Simulation summary

crystal; symmetry; system; method; cell volume per atom [Å^3/atom]; experiment
orthorhombic TiNbGe2; Cmmm, #65; -; PET-OMat-S (machine-learned potential); 17; -
tetragonal CaMnAsBi; I4/mmm, #139; (001) plane strained biaxially by +1.5%; MACE-MPA-0 (machine-learned potential); 25; -
rhombohedral Ga2TeSe; R3m, #160; -; PBE+D3(BJ); 27; -
CdSnZnO3; Pmm2; -; DFT-PBE; 18; -
hexagonal MoReTe4; P-6m2, #187; -; rev-vdW-DF2; 26; -
orthorhombic Sr4Mn6SO16; Fmm2, #42; -; PBE+U; 16; -
tetragonal KLaTi2O6; P4/mmm, #123; -; DFT (LDA); 11; -
hawleyite (CdS); -; P = 6 GPa; PET-MAD-S 1.6 (machine-learned potential); 23; CdS (F-43m) at ambient pressure: volume 24.81 Å³/atom (diffraction)
4H-SiC; -; (0001) plane strained biaxially by -4.5%; DFT (LDA); 9; unstrained SiC (R3m): volume 10.33 Å³/atom (diffraction)
rutile WO2; P42/mnm, #136; -; PET-MAD-S 1.6 (machine-learned potential); 11; WO2 (P21/c): volume 11.09 Å³/atom (diffraction)
monoclinic GeSi3O8; C2/m, #12; (010) plane strained biaxially by +1%; DFT (r2SCAN); 8; -
rosiaite-type PbSb2O6; -; (11-20) plane strained biaxially by +1%; PET-MAD-S 1.6 (machine-learned potential); 15; unstrained PbSb2O6 (P-31m): volume 14.49 Å³/atom (diffraction)